Computed values

Calculations on BaNiO3-type barium zirconium selenide with DFT (PBE) yield an a of 7.214 angstrom, a length of lattice vector c of 6.425 angstrom, a theoretical density of 5.339 g/cm³ and an average nearest-neighbour interatomic distance of 2.878 angstrom.
Calculations on rhombohedral WTiLi2O6 (R3, No. 146) (under 9 GPa pressure) with DFT (PBEsol) yield an a of 4.976 angstrom, a length of lattice vector c of 13.46 angstrom, a theoretical density of 5.895 g/cm³, an average nearest-neighbour interatomic distance of 1.868 angstrom, a d_min(Li–first shell) of 1.997 angstrom and a distance from lithium to the furthest atom in its first coordination sphere of 2.133 angstrom.
With DFT (PBE), we obtain for monoclinic Ir4Ti2ZrHfSi4 (Pm, No. 6) an a of 6.424 angstrom, a cell parameter along the b axis of 3.921 angstrom, a length of lattice vector c of 7.341 angstrom, a theoretical density of 11.19 g/cm³, an average nearest-neighbour interatomic distance of 2.527 angstrom and a β angle of the conventional unit cell of 90.04 deg.
With DFT (PBEsol), we obtain for monoclinic In7N2P3As2 (Cm, No. 8) an a of 13.27 angstrom, a cell parameter along the b axis of 4.016 angstrom, a length of lattice vector c of 11.94 angstrom, a theoretical density of 5.629 g/cm³, an average nearest-neighbour interatomic distance of 2.386 angstrom and a β angle of the conventional unit cell of 94.94 deg.
Calculations on spinel FeCr4CuS8 with DFT (PBEsol) yield an a of 9.697 angstrom, a theoretical density of 4.253 g/cm³ and an average nearest-neighbour interatomic distance of 2.257 angstrom. Measurements on it find a = 9.901 Å (spinel, powder, ordered tetrahedral cations).
Calculations on TaNb3O8 (Cmmm) with DFT (PBEsol) yield an a of 6.949 angstrom, a cell parameter along the b axis of 6.962 angstrom, a length of lattice vector c of 5.785 angstrom, a theoretical density of 6.973 g/cm³, an average nearest-neighbour interatomic distance of 2.009 angstrom and a d_min(O–first shell) of 1.992 angstrom.
Calculations on orthorhombic In16Pt7Eu2 (Cmmm, No. 65) with PBE+U yield an a of 12.32 angstrom, a cell parameter along the b axis of 20.50 angstrom and a length of lattice vector c of 4.547 angstrom.
Calculations on hexagonal WSSe (P-6m2, No. 187) with PBE+D3(BJ) yield an a of 3.215 angstrom, a length of lattice vector c of 24.95 angstrom, a theoretical density of 8.771 g/cm³, an average nearest-neighbour interatomic distance of 2.462 angstrom, a d_min(Se–first shell) of 2.523 angstrom and a distance from selenium to the furthest atom in its first coordination sphere of 2.529 angstrom.
Calculations on 2H delafossite AlAuO2 (under biaxial strain of -1% in the (0001) plane) with DFT (PBEsol) yield an a of 2.877 angstrom, a theoretical density of 9.617 g/cm³, an average nearest-neighbour interatomic distance of 1.969 angstrom, a d_min(Al–first shell) of 1.917 angstrom, a distance from aluminum to the furthest atom in its first coordination sphere of 1.917 angstrom and a strain along the (0001) plane normal of 0.418 %.
With DFT (PBE), we obtain for trigonal Zn2MgO3 (P3m1, No. 156) (under biaxial strain of +1.5% in the (0001) plane) an a of 3.343 angstrom, a length of lattice vector c of 15.50 angstrom, a theoretical density of 4.494 g/cm³, an average nearest-neighbour interatomic distance of 2.009 angstrom, a d_min(Zn–first shell) of 2.014 angstrom and a distance from zinc to the furthest atom in its first coordination sphere of 2.030 angstrom.
With DFT (PBE), we obtain for trigonal Zr2CrCN2 (P3m1, No. 156) (under 6 GPa pressure) an a of 3.207 angstrom, a length of lattice vector c of 7.396 angstrom, a theoretical density of 6.917 g/cm³, an average nearest-neighbour interatomic distance of 2.176 angstrom and an average of the 6 shortest interatomic distances from the Cr site of 2.154 angstrom.
With DFT (PBEsol), we obtain for rhombohedral CdMgTe2 (R3m, No. 160) (under biaxial strain of -2% in the (0001) plane) an a of 4.487 angstrom, a length of lattice vector c of 22.74 angstrom, a theoretical density of 4.925 g/cm³, an average nearest-neighbour interatomic distance of 2.775 angstrom, a d_min(Te–first shell) of 2.763 angstrom and a distance from tellurium to the furthest atom in its first coordination sphere of 2.801 angstrom.
Calculations on monoclinic AlB2N3 (C2/m, No. 12) (under 1.5 GPa pressure) with r2SCAN+rVV10 yield an a of 13.17 angstrom, a cell parameter along the b axis of 2.645 angstrom, a length of lattice vector c of 8.168 angstrom, a theoretical density of 2.526 g/cm³, an average nearest-neighbour interatomic distance of 1.491 angstrom and a d_min(N–first shell) of 1.416 angstrom.
Calculations on monoclinic Pt3CoGe4 (Pm, No. 6) (under biaxial strain of -0.8% in the (010) plane) with DFT (PBE) yield an a of 5.563 angstrom, a cell parameter along the b axis of 3.719 angstrom, a length of lattice vector c of 6.109 angstrom, a theoretical density of 12.28 g/cm³, an average nearest-neighbour interatomic distance of 2.451 angstrom and a d_min(Pt–first shell) of 2.420 angstrom.
With DFT (LDA), we obtain for YCu4In (F-43m) an a of 7.050 angstrom, a theoretical density of 8.679 g/cm³ and an average nearest-neighbour interatomic distance of 2.630 angstrom.
Calculations on CoAl (C2/m) (-1% biaxial strain in the (010) plane) with DFT (PBE) yield an a of 8.390 angstrom, a cell parameter along the b axis of 3.890 angstrom, a length of lattice vector c of 4.906 angstrom, a theoretical density of 5.946 g/cm³, an average nearest-neighbour interatomic distance of 2.428 angstrom and a d_min(Co–first shell) of 2.412 angstrom. In the lab, unstrained CoAl (Pm-3m) shows a density of 6.1 g/cm³.
Calculations on 10H-zinc sulfide (P63mc, No. 186) with DFT (PBE) yield an a of 3.848 angstrom, a length of lattice vector c of 31.45 angstrom, a theoretical density of 4.011 g/cm³, an average nearest-neighbour interatomic distance of 2.357 angstrom, a d_min(S–first shell) of 2.357 angstrom and a distance from sulfur to the furthest atom in its first coordination sphere of 2.361 angstrom. Experimentally, ZnS (P63mc) has a = 3.824, c = 31.2 Å (10-layer polytype, diffraction). Experimentally, ZnS (wurtzite, P63mc) has a density of 4.102 g/cm³.
Calculations on orthorhombic Zn2Ta (Cmmm, No. 65) (uniaxial strain ∥ [001]: -1.6%) with DFT (PBEsol) yield an a of 3.785 angstrom, a cell parameter along the b axis of 12.13 angstrom, a length of lattice vector c of 3.903 angstrom, a theoretical density of 11.55 g/cm³, an average nearest-neighbour interatomic distance of 2.719 angstrom and a d_min(Ta–first shell) of 2.719 angstrom.
With DFT (PBEsol), we obtain for trigonal ZnCdMg2O4 (P3m1, No. 156) (P3m1 chemical order, 40% hetero-pairs) an a of 3.325 angstrom, a length of lattice vector c of 10.78 angstrom, a theoretical density of 4.673 g/cm³ and an average nearest-neighbour interatomic distance of 1.993 angstrom.
Calculations on HfZrTiN3 (P3m1) (-0.5% biaxial strain in the (0001) plane) with DFT (PBEsol) yield an a of 3.120 angstrom, a length of lattice vector c of 7.672 angstrom, a theoretical density of 9.230 g/cm³, an average nearest-neighbour interatomic distance of 2.186 angstrom, a d_min(Hf–first shell) of 2.211 angstrom and a distance from hafnium to the furthest atom in its first coordination sphere of 2.214 angstrom.
Calculations on Hf2TiVO8 (P2) (+1.2% uniaxial strain along [010]) with DFT (PBEsol) yield an a of 5.411 angstrom, a cell parameter along the b axis of 5.528 angstrom, a length of lattice vector c of 5.649 angstrom, a theoretical density of 6.516 g/cm³, an average nearest-neighbour interatomic distance of 1.937 angstrom and a d_min(Hf–first shell) of 2.036 angstrom.
With DFT (r2SCAN), we obtain for AlW2Mo3 (Pm) an a of 2.735 angstrom, a cell parameter along the b axis of 4.448 angstrom, a length of lattice vector c of 7.704 angstrom, a theoretical density of 12.10 g/cm³, an average nearest-neighbour interatomic distance of 2.698 angstrom and a β angle of the conventional unit cell of 90.59 deg.
Calculations on tetragonal lutetium tantalate (P-4m2, No. 115) (under 5 GPa pressure) with DFT (PBEsol) yield an a of 3.517 angstrom, a length of lattice vector c of 5.232 angstrom, a theoretical density of 10.78 g/cm³, an average nearest-neighbour interatomic distance of 2.070 angstrom, a d_min(Ta–first shell) of 2.007 angstrom and a distance from tantalum to the furthest atom in its first coordination sphere of 2.007 angstrom. Experimentally, LuTaO4 (phase not stated) at ambient pressure has a density of 9.75 g/cm³.
Calculations on tetragonal CaFCl (P4/nmm, No. 129) (under biaxial strain of +0.75% in the (001) plane) with DFT (LDA) yield an a of 3.808 angstrom, a length of lattice vector c of 6.572 angstrom, a theoretical density of 3.294 g/cm³, an average nearest-neighbour interatomic distance of 2.498 angstrom, a d_min(F–first shell) of 2.301 angstrom and a distance from fluorine to the furthest atom in its first coordination sphere of 2.301 angstrom. When unstrained CaFCl (PbFCl type, P4/nmm) is measured, a = 3.9 Å.
With DFT (PBEsol), we obtain for cubic GaCr3 (Pm-3n, No. 223) an a of 4.535 angstrom, a theoretical density of 8.038 g/cm³ and an average nearest-neighbour interatomic distance of 2.334 angstrom. In the lab, it shows a = 4.645 Å (Cr3Si type).
With PBE+D3(BJ), we obtain for orthorhombic SrH4O3 (Pmc21, No. 26) (under biaxial strain of +1.6% in the (100) plane) an a of 3.640 angstrom, a cell parameter along the b axis of 6.229 angstrom, a length of lattice vector c of 6.735 angstrom, a theoretical density of 3.037 g/cm³, an average nearest-neighbour interatomic distance of 1.195 angstrom and a d_min(H–first shell) of 0.975 angstrom.
With DFT (r2SCAN), we obtain for B33 ZrNi (Cmcm) an a of 3.266 angstrom, a cell parameter along the b axis of 10.01 angstrom, a length of lattice vector c of 4.045 angstrom, a theoretical density of 7.528 g/cm³ and an average nearest-neighbour interatomic distance of 2.638 angstrom. Measurements on it find a = 3.268, b = 9.937, c = 4.101 Å (diffraction, on the paper's own axes).
With DFT (PBEsol), we obtain for MnSnNP (P3m1) an a of 3.321 angstrom, a length of lattice vector c of 6.722 angstrom, a theoretical density of 5.655 g/cm³, an average nearest-neighbour interatomic distance of 2.037 angstrom, a d_min(P–first shell) of 2.194 angstrom and a distance from phosphorus to the furthest atom in its first coordination sphere of 2.194 angstrom.
Calculations on Cu3Au-type SnPt3 with DFT (r2SCAN) yield an a of 4.029 angstrom, a theoretical density of 17.87 g/cm³ and an average nearest-neighbour interatomic distance of 2.849 angstrom. When it is measured, a = 3.993 Å (ordered Cu3Au type).
With DFT (PBE), we obtain for an atomically thin sheet of molybdenum ditelluride an a of 3.567 angstrom, an average nearest-neighbour interatomic distance of 2.743 angstrom and a distance between the outermost atomic planes of 3.624 angstrom.
With DFT (PBE), we obtain for Er3Ni6Ga2 (Im-3m) an a of 8.834 angstrom.
Calculations on Br2Cl3F3 (Cm) (+2.25% biaxial strain in the (001) plane) with PBE+D3(BJ) yield an a of 8.870 angstrom, a length of lattice vector c of 6.393 angstrom, a theoretical density of 2.795 g/cm³, an average nearest-neighbour interatomic distance of 2.089 angstrom, a d_min(Br–first shell) of 1.854 angstrom and a distance from bromine to the furthest atom in its first coordination sphere of 2.571 angstrom.